Simulation summary

[r²SCAN+rVV10] alpha-BaAl2Ge2: mean atomic volume = 23.9 A^3/atom [experiment: volume 23.98 Å³/atom (diffraction)]
[HSE06, with r²SCAN's spin-orbit correction] NaCd2InS4 (Cm): theoretical absorber energy bandgap (Eg) in the photodiode = 2.22 eV
[rev-vdW-DF2] barium hexafluorostannate (BaSnF6) (R-3): ΔEf = -3.19 eV atom⁻¹
[r²SCAN with independent particles and HSE06's gap, at long wavelengths] clinokurchatovite CaMgB2O5, gap: HSE06, wavelength: 589, thickness: 500: n(0) (IPA) = 1.65, Δn(ω→0) in the IPA = 0.040
[r²SCAN+D4] Th2SeI2 (R-3m): calculated density = 7.74 g/cc, E_compound − E_competing phases = 8 meV/atom, DOS(EF) = 0.44 per eV per atom
[PBEsol, with independent particles] cubic niobium-three-tin, gap: HSE06, wavelength: 193, period: 100, width: 30, height: 150: real part of the film's complex refractive index at 193 nm = 1.66, k_film(193 nm) = 2.50
[DFT-r2SCAN] Nb2Mn3Ni (P63/mmc): net spin moment = 0.00 Bohr magnetons per atom
[r²SCANh] barium metatantalate (BaTa2O6) (Pbam): theoretical energy band gap = 4.30 eV [experiment: BaTa2O6 (orthorhombic): band gap 4.1 eV]
[DFT-r2SCAN] Nb2Pd8Pt (C2/m): calculated density = 12.18 g/cc, E_compound − E_competing phases = 16 meV/atom, crystal binding energy relative to isolated atoms = 5.06 eV atom⁻¹, DOS(EF) = 0.64 per eV per atom
[DFT-r2SCAN] CaNiZn (P-62m), (10-11) surface, no spin: surface energy σ = 0.96 J m-2
[DFT-HSE06] Ag2GaAlSe4 (I-4): ΔEf = -0.67 eV atom⁻¹
[DFT-HSE06] azane (NH3) (P2_12_12_1): theoretical energy band gap = 6.13 eV
[DFT-r2SCAN] ScTaC (Pmmn): calculated density = 8.53 g/cc, E_compound − E_competing phases = 6 meV/atom, crystal binding energy relative to isolated atoms = 7.14 eV atom⁻¹, DOS(EF) = 0.30 per eV per atom
[r²SCAN+U] Fe2P2O7 (P-1): min. optical phonon freq. = 69 1/cm
[DFT-r2SCAN] SrVS3 (Cmc2_1) (remark: the magnetic order is undecided): largest local moment = 0.91 μ_B, magnetic polarization J = 0.10 T, E(lowest non-FM order) − E(FM) = 0.0 meV per magnetic atom
[r²SCAN+U] manganese(IV) oxide (MnO2) (P-31m): theoretical energy band gap = 1.00 eV [experiment: MnO2 (β, P42/mnm): band gap 0.26 eV]
[DFT-r2SCAN] Li2IrIn8 (P4/mmm), (001) slab: surface energy σ = 0.52 J m-2
[DFT-HSE06] LuGaO3 (P6_3cm): theoretical lowest direct bandgap = 4.69 eV
[r²SCAN+rVV10] LaGeBi (Cmcm): G = 41 GPa, Young's modulus = 101 GPa
[r²SCAN+rVV10] ScGaBr (P-3m1): Λ at κ_cum/κL = 0.5 (r2SCAN phonon BTE, 300 K) = 36.2 nm, proportion of heat-carrying phonon scattering due to four-phonon interactions in an r2SCAN BTE calculation at room temperature = 6.0 %
[DFT-r2SCAN] ordered Sc0.5In0.5N (Pmc2_1): theoretical energy band gap = 2.11 eV
[r²SCAN, from the Fermi surface] Ca2Rh3Au (R-3m): ⟨ħω_p⟩ = 3.31 eV
[DFT-HSE06] Cs2ZnSnTe4 (I-42m): phonon thermal conductivity along a at room temperature from the BTE with HSE06 force constants = 0.38 W/m-K, bb component of the lattice thermal conductivity tensor at room temperature (BTE with HSE06 force constants) = 0.38 W/m-K, BTE-predicted c-direction phonon thermal conductivity κph at room temperature in HSE06 = 1.50 W/m-K, phonon mean free path at 50% cumulative lattice thermal conductivity at room temperature (BTE, HSE06) = 7.2 nm, direction-averaged LTC in the isotopically pure limit at room temperature (phonon BTE at the HSE06 level) = 0.76 W/m-K, fractional four-phonon scattering rate Γ4/Γ_tot of heat-carrying phonons at room temperature from the HSE06 Boltzmann transport equation (BTE) = 16.5 %
[r²SCAN+U] NaMnAsO4 (Pnma) (remark: without scattering by spins): BTE-calculated LTC along the a axis at room temperature using r2SCAN+U = 2.42 W/m-K, lattice contribution to the thermal conductivity along b at room temperature (Peierls–Boltzmann equation, r2SCAN with a Hubbard U correction) = 3.41 W/m-K, phonon thermal conductivity in the c direction at room temperature from the BTE with r2SCAN+U force constants = 3.04 W/m-K, lattice thermal conductivity along the most conductive direction at room temperature (BTE, r2SCAN+U) = 3.41 W/m-K, directionally averaged isotopically pure lattice thermal conductivity κ_lat at room temperature from the Boltzmann transport equation with r²SCAN+U = 2.96 W/m-K
[G0W0 from r²SCAN, with spin-orbit coupling where it matters, averaged at 300 K, over all directions] tetragonal double perovskite Sr2CdWO6 (I4/m), start: r²SCAN, carriers: electrons: ⟨me*⟩ (G₀W₀) = 2.203 m_0
[ensemble Monte Carlo (on r²SCAN's valleys corrected by HSE06)] Cu2MgSiSe3S (Cm): average electron transit velocity for the first 50 nm traveled in a 100 kV/cm field = 2.31 10⁷ cm/s, electron drift velocity at 100 kV/cm = 0.93 10⁷ cm/s
[DFT-r2SCAN] Mn3FeRh2As3 (Amm2): calculated density = 8.11 g/cc, E_compound − E_competing phases = 23 meV/atom, crystal binding energy relative to isolated atoms = 4.18 eV atom⁻¹, DOS(EF) = 0.45 per eV per atom
[AMSET (on r²SCAN's bands)] Pb4SiS6 (Cc): μn (photodiode) = 18.3 cm²/(V s), μh (photodiode) = 3.9 cm²/(V s)
[DFT-r2SCAN] HfAl (P4/mmm), (101) slab: surface energy σ = 1.73 J m-2
[r²SCAN, for the best-conducting or the mean polarisation] MnPtAl (P6_3/mmc) (remark: above a zero of ε1 at 3.79 eV that is too damped to count): lowest plasmon energy ħω_p (highest-conductivity or averaged polarization) = 17.71 eV
[DFT-r2SCAN] CeAuCd (P-62m) (remark: the magnetic order is undecided): largest local moment = 1.05 μ_B, magnetic polarization J = 0.19 T, magnitude of the spin polarisation P at the Fermi energy = 14 %, E(lowest non-FM order) − E(FM) = 1 meV per magnetic atom
[Boltzmann equation in r²SCAN+rVV10] GeAsSe (Pnna): off-diagonal share of the lattice thermal conductivity at room temperature from r2SCAN Boltzmann transport = 3.17 %, r2SCAN Boltzmann-transport lattice thermal conductivity anisotropy (highest/lowest direction) at room temperature = 6.57, smallest principal value of the lattice thermal conductivity tensor at room temperature from the Boltzmann transport equation with r²SCAN = 0.80 W/m-K, average phonon linewidth-to-frequency ratio at room temperature from the Boltzmann transport equation with r2SCAN = 0.76 %, direction-averaged lattice contribution to the thermal conductivity at room temperature from Boltzmann transport theory at the r2SCAN level = 3.62 W/m-K